DFT results

trigonal MgZn₂P₂ (P3̄m1)
functional: r2SCAN
bulk modulus B: 80 GPa

C15b LaMgNi₄
functional: r2SCAN
bulk modulus B: 118 GPa

monoclinic Sn₂SeS (P2₁/m)
functional: r2SCAN+rVV10
bulk modulus B: 32 GPa

Sn4S5 (I4/m)
functional: r2SCAN
bulk modulus B: 50 GPa

MgInGaO4 (Imma)
functional: r2SCAN
bulk modulus B: 174 GPa

rhombohedral Zr₂FeCo₃ (R3̄m)
functional: r2SCAN
bulk modulus B: 157 GPa

tetragonal barium copper sulfide fluoride (P4/nmm)
functional: r2SCAN
bulk modulus B: 67 GPa

B20 MnSi (P213)
functional: r2SCAN
bulk modulus B: 189 GPa
experimental value: bulk modulus 164 GPa

ThCr2Si2-type LaCo2Si2 (I4/mmm)
functional: r2SCAN
bulk modulus B: 110 GPa

orthorhombic FeAl₆ (Cmcm)
functional: r2SCAN
bulk modulus B: 119 GPa

B2 TaW
functional: r2SCAN
bulk modulus B: 258 GPa

YRh2Si2 (I4/mmm)
functional: r2SCAN
bulk modulus B: 165 GPa

Ca3Ni7C2 (R-3m)
functional: r2SCAN
bulk modulus B: 117 GPa

orthorhombic KGe₂N₃ (Cmc2₁)
functional: r2SCAN
bulk modulus B: 157 GPa

HgPo (Fm-3m)
functional: r2SCAN
bulk modulus B: 49 GPa

α-cristobalite silicon(IV) oxide (P4₁2₁2)
functional: r2SCAN
bulk modulus B: 15 GPa
experimental value: bulk modulus 16.4 GPa (Hill average of Brillouin-scattering elastic constants)

monoclinic ZrTiC (C2/m)
functional: r2SCAN
bulk modulus B: 128 GPa

Sr3Ta2O7 (I4/mmm)
functional: PBEsol
bulk modulus B: 163 GPa

BaY2O2 (I4/mmm)
functional: r2SCAN
bulk modulus B: 35 GPa

rhombohedral In₃Te₂ (R3̄m)
functional: r2SCAN
bulk modulus B: 33 GPa

hexagonal Sc₃TaN₄ (P6₃/mmc)
functional: r2SCAN
bulk modulus B: 252 GPa

monoclinic CaYBiSe₄ (P2/m)
functional: r2SCAN+rVV10
bulk modulus B: 45 GPa

tetragonal AcNbO₄ (I4₁/a)
functional: r2SCAN
bulk modulus B: 110 GPa

orthorhombic LiAg₂Cl₃ (Cmc2₁)
functional: r2SCAN
bulk modulus B: 24 GPa

cubic NaSrP (F4̄3m)
functional: r2SCAN
bulk modulus B: 35 GPa

Mg7In5 (C2/m)
functional: r2SCAN
bulk modulus B: 44 GPa

trigonal K₃BrCl₂ (P3̄m1)
functional: r2SCAN
bulk modulus B: 18 GPa

Cd4BeTe5 (I-4)
functional: r2SCAN+rVV10
bulk modulus B: 46 GPa

trigonal Mn₄Fe₂Ga₃ (P3̄m1)
functional: r2SCAN
bulk modulus B: 96 GPa

Ca3AsN (Pnma)
functional: r2SCAN+rVV10
bulk modulus B: 67 GPa

monoclinic Cr₂Rh₅ (C2/c)
functional: r2SCAN
bulk modulus B: 221 GPa

wadeite (K₂ZrSi₃O₉)
functional: r2SCAN+rVV10
bulk modulus B: 73 GPa